First-principles data

Task: estimate the PBEsol result for intermetallic CaPd3ZnAl (P2/m).
Answer: ΔHf -0.71 eV/atom

Task: estimate the PBEsol result for pyrite-type platinum diantimonide ((001) plane strained biaxially by -2.25%).
Answer: volume 21.8 Å3/atom
In the lab, unstrained PtSb2 (Pa-3) shows a volume of 22.28 Å³/atom (diffraction).

Q: What does r2SCAN give for Pb5SSe3Te (I4mm)?
A: The a is 4.394 Å, the unit cell dimension c is 31.47 Å, the theoretical density is 7.831 g/cm³ and the avg. NN distance rNN is 2.952 Å.

Q: What does LDA give for LiHfIrGe (F-43m)?
A: The directional harmonic mean hole mass ⟨1/mh*⟩⁻¹ is 0.615 m₀, the Voigt–Reuss–Hill shear modulus is 78.77 GPa, the VRH Young's modulus is 205.9 GPa, the C11 is 238.4 GPa and the C12 is 147.6 GPa.

Q: What does r²SCAN+D3(BJ) give for TiTeHBr (R3m)?
A: The electron band mass is 1.00 m₀.

Q: What does PBEsol give for Nb3Mo2Co (P4/mmm)?
A: The lowest q = 0 optical phonon frequency ν_opt (minus sign if imaginary) is 74.70 cm-1.

Task: estimate the LDA result for Zr2CS MAX phase (P63/mmc) (-1.5% biaxial strain in the (10-10) plane).
Answer: density of states within about 0.2 eV of the Fermi energy 0.205 states/eV per atom

Task: estimate the PBEsol result for Ca3BaSbTe2Cl (Immm).
Answer: ΔHf -1.60 eV/atom

Task: estimate the PBEsol result for intermetallic ScRhNiCd (F-43m).
Answer: incompressibility 145 GPa

Task: estimate the r²SCAN+rVV10 result for intermetallic Zr4NiSn (I422).
Answer: ΔHf -0.34 eV/atom

Q: What does PBEsol give for Al3InAs2Sb2 (Cm)?
A: The volume is 27.1 Å3/atom.

Q: What does PBEsol give for GaAlN2 (gallium aluminum nitride) (P3m1)?
A: The C33 is 383.2 GPa, the C44 is 97.60 GPa, the VRH Poisson's ratio is 0.258, the Vickers hardness (empirical model) is 17.06 GPa, the longitudinal sound speed in the polycrystalline material is 8.553 km s⁻¹ and the polycrystalline transverse sound velocity is 4.882 km s⁻¹.

Q: What does BEEF-vdW give for NaLi3B2F10 (C2/m) (+0.5% biaxial strain in the (001) plane)?
A: The elastic strain energy is -0.024 meV/atom and the direction-averaged in-plane stress σip (positive for tension) is 0.407 GPa.

Task: estimate the MACE-MPA-0 (machine-learned potential) result for AlInLi2Se3S (P1).
Answer: polycrystalline transverse sound velocity 2.208 km s⁻¹ and elastic Debye temperature θD 252.6 K

Q: What does mBEEF give for intermetallic WMo2 (Cmmm)?
A: The density of states within about 0.2 eV of the Fermi energy is 0.498 states/eV per atom.

Q: What does GLLB-SC give for Ga4Te3Se (P3m1)?
A: The calculated Eg^dir is 0.991 eV.

Q: What does MN15-L give for Pb2Ti3O8 (lead titanium oxide) (C2/m)?
A: The electron band mass is 1.50 m₀.

Task: estimate the MS1 result for intermetallic TiW2 (Fd-3m).
Answer: ΔHf 0.00 eV/atom

Task: estimate the r2SCAN result for intermetallic Fe3GaSn2 (P6/mmm).
Answer: a 5.129 Å, unit cell dimension c 4.508 Å, theoretical density 7.674 g/cm³ and avg. NN distance rNN 2.609 Å

Q: What does rVV10 give for Hg2C2P3N (P21)?
A: The incompressibility is 16 GPa.

Task: estimate the BEEF-vdW result for TaSiGe (P3212) (remark: without LO-TO splitting).
Answer: highest Γ-point phonon frequency 354 cm-1

Q: What does LDA give for Ca2LaTaO6 (R-3)?
A: The calculated Eg^dir is 3.910 eV.

Q: What does HSE06 give for magnesium metasilicate post-perovskite (remark: without LO-TO splitting)?
A: The highest Γ-point phonon frequency is 837 cm-1.
In experiments on MgSiO3 (R-3), the highest zone-centre phonon is 802 cm⁻¹ (powder, 293 K, Raman spectroscopy).

Q: What does HSE06 give for NaTe (P63/mmc)?
A: The density of states within about 0.4 eV of the Fermi energy is 0.336 states/eV per atom.